{"formula": "Ca2ZnSnN", "sg": "P4/mmm, tetragonal", "xc": "GGA-PBEsol", "bulk modulus [GPa]": 63}
{"formula": "Mg4PtCuGe2", "sg": "P-6m2, hexagonal", "xc": "PET-OMat-S (machine-learned potential)", "bulk modulus [GPa]": 72}
{"formula": "ZnGa2SeS3", "sg": "Cm, monoclinic", "xc": "HISS+SOC", "bulk modulus [GPa]": 53}
{"formula": "K4SiGeP4", "sg": "I222, orthorhombic", "xc": "SevenNet-0 (machine-learned potential)", "bulk modulus [GPa]": 24}
{"formula": "ZnVF6", "sg": "P312, trigonal", "xc": "MACE-MPA-0 (machine-learned potential)", "bulk modulus [GPa]": 51}
{"formula": "AgNbSe3", "sg": "Cmcm, orthorhombic", "xc": "GGA-PBEsol", "bulk modulus [GPa]": 80}
{"formula": "ordered Sc0.5In0.5N", "sg": "I41/amd, tetragonal", "xc": "r²SCAN", "bulk modulus [GPa]": 197}
{"formula": "ZrS2", "sg": "P21/m, monoclinic", "xc": "GGA-PBEsol", "bulk modulus [GPa]": 81, "expt.": "ZrS2 (P-3m1): bulk modulus 32.7 GPa (powder, synchrotron XRD without pressure medium)"}
{"formula": "CSi9", "sg": "Imm2, orthorhombic", "xc": "PET-OMAD-S (machine-learned potential)", "bulk modulus [GPa]": 99}
{"formula": "Pb4SnTe5", "sg": "I4/mmm, tetragonal", "xc": "GGA-PBEsol", "bulk modulus [GPa]": 45}
{"formula": "ZrRuIrSi2", "sg": "I-4m2, tetragonal", "xc": "SevenNet-0 (machine-learned potential)", "bulk modulus [GPa]": 183}
{"formula": "YAlO3", "sg": "Imma, orthorhombic", "xc": "SevenNet-0 (machine-learned potential)", "bulk modulus [GPa]": 182, "expt.": "YAlO3 (Pnma): bulk modulus 204 GPa (room-temperature measured value quoted from Poirier)"}
{"formula": "SrPbMgO2ICl", "sg": "Cm, monoclinic", "xc": "GGA-PBEsol", "bulk modulus [GPa]": 29}
{"formula": "Y2Zr3Zn2", "sg": "R3m, rhombohedral", "xc": "GGA-PBEsol", "bulk modulus [GPa]": 79}
{"formula": "YLuOs4Si4", "sg": "Cmmm, orthorhombic", "xc": "PET-OMAD-S (machine-learned potential)", "bulk modulus [GPa]": 165}
{"formula": "Hg4C4PN7", "sg": "P1, triclinic", "xc": "rVV10", "bulk modulus [GPa]": 27}